DFT results

According to rev-vdW-DF2, GeBiSb<sub>3</sub>Se<sub>7</sub> (space group P3m1, trigonal) has a theoretical density of 6.229 g/cm^3, a mean distance to the closest neighbouring atom of 2.847 Å, a lattice parameter a of 4.072 Å, a lattice constant c of 22.28 Å and an average first-shell bond length around the Se site of 2.911 Å.

At the WC level, a freestanding sheet of GaTe (gallium monotelluride) (in-plane ε<sub>xx</sub> = ε<sub>yy</sub> = +1.5%) shows a calculated energy band gap of 1.41 eV.

At the r2SCAN+D4 level, Al2NP (space group P-6m2) shows an electron effective mass m* of 0.16 m_0.

At the BLYP level, TlAlPAs (space group Pmm2, orthorhombic) shows a bulk modulus B<sub>0</sub> of 47 GPa.

At the DFT (PBE) level, CrGeO<sub>4</sub> (space group Cmmm, orthorhombic) shows an average volume per atom of 9.8 Å³ per atom.

According to SevenNet-0 (machine-learned potential), MgCdZn<sub>2</sub>O<sub>4</sub> (space group R3m, rhombohedral) has a formation energy of -1.62 eV/atom.

According to DFT (PBE), Mn<sub>2</sub>S<sub>3</sub> (dimanganese trisulfide) (space group R-3c, rhombohedral) (remark: not the ground state) has a maximum site-projected spin moment of 1.865 μB.

According to DFT (PBEsol), BiIn (space group P4/mmm, tetragonal) (remark: doubtful) has a mean carrier speed at the Fermi energy of 9.802 10⁵ m/s.

At the PBE+D3(BJ) level, SbSI (space group Pnma) (+2% biaxial strain in the (001) plane, other dimensions held) shows a ΔE vs. the undeformed cell of 3.898 meV atom⁻¹ and a mean in-plane stress σ<sub>∥</sub> (positive = tensile) of 1.052 GPa.

According to DFT (PBE), a freestanding sheet of ReSeTe (remark: doubtful) has an electron work function of 4.13 eV.

At the PBE+U level, Mg<sub>2</sub>GdYNi<sub>8</sub> (space group R3m, rhombohedral) shows a formation energy of -0.38 eV/atom.

At the GFN1-xTB (tight binding) level, Si<sub>3</sub>Ge<sub>2</sub>Sn (space group Imm2, orthorhombic) (uniaxial strain ∥ [100]: -1.6%) shows a ΔE vs. the undeformed cell of 1.714 meV atom⁻¹ and a uniaxial stress σ (positive in tension) of -1.429 GPa.

According to SevenNet-l3i5 (machine-learned potential), NaYGe<sub>2</sub>O<sub>6</sub> (space group P4/mmm, tetragonal) has a formation energy of -2.07 eV/atom.

According to rev-vdW-DF2, Al<sub>8</sub>Te<sub>2</sub>Se<sub>3</sub>S<sub>3</sub> (space group Cm, monoclinic) (biaxial ε<sub>∥</sub> = -1.5%, (100) plane) has an average volume per atom of 24.9 Å³ per atom.

According to MACE-MPA-0 (machine-learned potential), InScN2 (space group P3m1) (remark: without LO-TO splitting) has a highest-frequency Γ mode without LO–TO splitting of 587 cm^-1.

According to rev-vdW-DF2, rock-salt germanium(II) sulfide (space group Fm-3m, cubic) has an average volume per atom of 19.8 Å³ per atom. When GeS (Pnma) is measured, the volume is 20.48 Å³/atom (diffraction).

At the DFT (PBEsol) level, FeMnB (space group Ima2, orthorhombic) shows a theoretical density of 7.959 g/cm^3, a mean distance to the closest neighbouring atom of 2.099 Å, a lattice parameter a of 4.093 Å, a lattice parameter b of 4.980 Å, a lattice constant c of 4.978 Å and an average Mn-site bond length (15 nearest neighbors) of 2.438 Å.

According to PET-OMat-S (machine-learned potential), RuPdSi<sub>2</sub> (space group P2<sub>1</sub>, monoclinic) has a modulus of rigidity (Hill average) of 74.34 GPa, a Hill Young's modulus E<sub>H</sub> of 198.0 GPa, a Voigt-Reuss-Hill Poisson ratio ν<sub>VRH</sub> of 0.332, a longitudinal sound speed in the polycrystalline material of 6.035 km s⁻¹, a v<sub>t</sub> (polycrystal) of 3.027 km s⁻¹ and a Debye characteristic temperature from elastic data of 424.6 K.

At the DFT (r2SCAN) level, Mg<sub>6</sub>Se<sub>5</sub>Te (space group P3m1, trigonal) shows a minimum optical phonon frequency ω<sub>min</sub> at the Γ point (imaginary modes negative) of 29.09 cm^-1, an average high-frequency dielectric constant of 4.393 and an orientationally averaged refractive index in the long-wavelength limit of 2.096.

According to DFT (PBE), Ba<sub>2</sub>ZrVS<sub>6</sub> (space group P-3m1, trigonal) (biaxial ε<sub>∥</sub> = +0.75%, (11-20) plane) has a near-Fermi-level density of states (DOS, window half-width ≈ 0.2 eV) of 0.387 states/eV per atom, a spin polarisation of the electronic states near the Fermi level of 60.31 %, a maximum site-projected spin moment of 0.543 μB, a ΔE vs. the undeformed cell of 0.661 meV atom⁻¹ and a mean in-plane stress σ<sub>∥</sub> (positive = tensile) of 0.606 GPa.

At the DFT (r2SCAN) level, PbFe<sub>2</sub>TiO<sub>6</sub> (space group R3, rhombohedral) shows a magnetic moment of 0.00 μB/atom.

According to DFT (PBEsol), In<sub>6</sub>WO<sub>12</sub> (space group R-3, rhombohedral) (biaxial ε<sub>∥</sub> = +0.75%, (0001) plane) has a ΔE vs. the undeformed cell of 0.831 meV atom⁻¹ and a mean in-plane stress σ<sub>∥</sub> (positive = tensile) of 1.829 GPa.

According to DFT (PBE), WVO<sub>4</sub> (space group Cmmm, orthorhombic) ((110)-layered antiferromagnetic order) has a magnetic moment of 0.00 μB/atom.

At the GFN1-xTB (tight binding) level, Si<sub>2</sub>CGe (space group P3m1, trigonal) (biaxial ε<sub>∥</sub> = +2%, (0001) plane) shows a near-Fermi-level density of states (DOS, window half-width ≈ 0.2 eV) of 0.162 states/eV per atom, a mean carrier speed at the Fermi energy of 2.683 10⁵ m/s, a ΔE vs. the undeformed cell of 7.918 meV atom⁻¹ and a mean in-plane stress σ<sub>∥</sub> (positive = tensile) of 3.506 GPa.

According to DFT (PBEsol), PdNiSi2 (space group Pmn21) (+1.2% uniaxial strain along [010]) has a calculated energy band gap of 0.00 eV.

At the r2SCAN+D4 level, A-lanthanum(III) oxide (remark: doubtful) shows a directionally averaged hole effective mass (harmonic mean) of 1.941 m_0.

According to DFT (PBEsol), Ga2AlN3 (space group P63mc) (-3% biaxial strain in the (10-10) plane) has a directionally averaged hole effective mass (harmonic mean) of 0.608 m_0, a ΔE vs. the undeformed cell of 25.54 meV atom⁻¹ and a mean in-plane stress σ<sub>∥</sub> (positive = tensile) of -12.48 GPa.

At the PBE+D4 level, a freestanding sheet of Bi<sub>2</sub>Te<sub>2</sub>Se shows an IP of 5.38 eV.

At the DFT (r2SCAN) level, Si<sub>3</sub>GeC<sub>2</sub> (space group Cc, monoclinic) (biaxial ε<sub>∥</sub> = -1.2%, (001) plane) shows a ΔE vs. the undeformed cell of 5.254 meV atom⁻¹ and a mean in-plane stress σ<sub>∥</sub> (positive = tensile) of -5.324 GPa.

According to DFT-LDA, β-trisilicon tetranitride (space group P6<sub>3</sub>/m, hexagonal) has an electron effective mass m* of 0.50 m_0. Experiment gives Si3N4 (amorphous) an electron mass of 0.5 m_e (film, approximate value).

At the DFT (PBEsol) level, Cd<sub>2</sub>SSe (space group P-6m2, hexagonal) (biaxial ε<sub>∥</sub> = +2.4%, (0001) plane) shows an average volume per atom of 22.0 Å³ per atom.

According to DFT (PBE), VW (space group Pm-3m, cubic) has a near-Fermi-level density of states (DOS, window half-width ≈ 0.2 eV) of 0.798 states/eV per atom, a mean carrier speed at the Fermi energy of 5.748 10⁵ m/s and a structural energy difference relative to the Cmmm form of -13.02 meV atom⁻¹.